DFT results

M11 gives ordered In0.25Al0.75N (Amm2, orthorhombic) a calculated smallest direct gap of 8.794 eV. revPBE0 gives Rb3K2AgSb2 (R-3m, rhombohedral) a shear modulus (Hill average) of 6.63 GPa, a Young's modulus (Hill average) of 17.14 GPa, an elastic constant C11 of 27.05 GPa, an elastic constant C12 of 10.27 GPa, an elastic constant C13 of 3.82 GPa and an elastic constant C33 of 33.98 GPa. DFT-PBEsol gives La2Y2Pt2O (I4/mmm) (remark: without LO-TO splitting) a top optical phonon of 360 cm⁻¹. DD-r2SCANH+SOC gives CsAgF2 (R-3m, rhombohedral) a calculated smallest direct gap of 7.862 eV. optB88-vdW predicts that ScCuSe2 (P-421m) has a mean electron mass of 0.51 electron masses. revTPSS predicts that BiFeO3 (R-3c, rhombohedral) (remark: doubtful: it includes the strain energy of another functional's geometry) has an energy of formation of -1.2 eV per atom. PET-MAD-S 1.6 (machine-learned potential) gives Co2SbAsSe2 (P21) a lowest optical phonon at the zone centre (negative if imaginary) of 110.1 cm⁻¹. DFT-r2SCAN predicts that 4H-SiC (-1.5% biaxial strain in the (11-20) plane) has an energy relative to the unstrained cell of 8.630 meV/atom and a mean in-plane stress, positive in tension of -9.003 GPa. DFT-PBEsol gives TaWMoN3 (R3, rhombohedral) an elastic constant C33 of 780.2 GPa, an elastic constant C44 of 164.0 GPa, a Poisson's ratio (Hill average) of 0.274, a longitudinal speed of sound in a polycrystal of 6.904 km/s, a transverse speed of sound in a polycrystal of 3.853 km/s and an elastic Debye temperature of 589.0 K. sX-LDA gives rock-salt SrO (remark: doubtful: the cell isn't fully relaxed) a volume of 16 Å³ per atom. Measurements on it find a volume of 14.99 Å³/atom (diffraction). LAK predicts that SrNiZn2 (R3m) (remark: doubtful: it includes the strain energy of another functional's geometry) has an energy of formation of -0.2 eV per atom. RS-DDH predicts that normal spinel MgAl2O4 (+2.4% uniaxial strain along [111], other dimensions held) has a calculated band gap of 8.4 eV. DFT (LDA) gives TaCo2B2 (I4/mmm, tetragonal) (-0.75% biaxial strain in the (110) plane) a density of states within about 0.2 eV of the Fermi level of 0.576 states/eV per atom. DFT-r2SCAN predicts that GeSi6C (R3m, rhombohedral) (+2.4% uniaxial strain along [1-100], other dimensions held) has a density of states within about 0.2 eV of the Fermi level of 0.037 states/eV per atom, an energy relative to the unstrained cell of 5.975 meV/atom and a uniaxial stress, positive in tension of 4.303 GPa. vdW-DF-cx gives MgY2O4 (Cmcm, orthorhombic) (remark: doubtful: it includes the strain energy of another functional's geometry) an energy of formation of -3.3 eV per atom. DFT-PBEsol predicts that Mg2SnGeAs3P (P1, triclinic) has a longitudinal speed of sound in a polycrystal of 4.665 km/s, a transverse speed of sound in a polycrystal of 2.440 km/s and an elastic Debye temperature of 276.7 K. MACE-MPA-0 (machine-learned potential) predicts that AgCaAsO4 (I-4) has an energy of formation of -1.7 eV per atom. DFT-r2SCAN gives Zr4CN3 (Cmmm, orthorhombic) a volume of 12 Å³ per atom. DFT-r2SCAN predicts that PoO2 (Fm-3m) (+2% biaxial strain in the (001) plane) has an energy relative to the unstrained cell of 13.06 meV/atom and a mean in-plane stress, positive in tension of 7.536 GPa. DFT-r2SCAN predicts that LaSc2Ga3 (P4/mmm, tetragonal) (+0.8% biaxial strain in the (001) plane) (remark: without LO-TO splitting) has a top optical phonon of 229 cm⁻¹. DFT-r2SCAN gives MnFeB2 (Amm2, orthorhombic) a calculated band gap of 0.0 eV. DFT-PBEsol predicts that NaLaHf2O6 (R3, rhombohedral) (remark: doubtful) has a lattice constant c of 14.07 Å. SCAN predicts that Nb2WMo (F-43m) has a volume of 17 Å³ per atom. DFT-HSE06 predicts that ZrTiZn (P4/nmm, tetragonal) has an energy of formation of -0.2 eV per atom.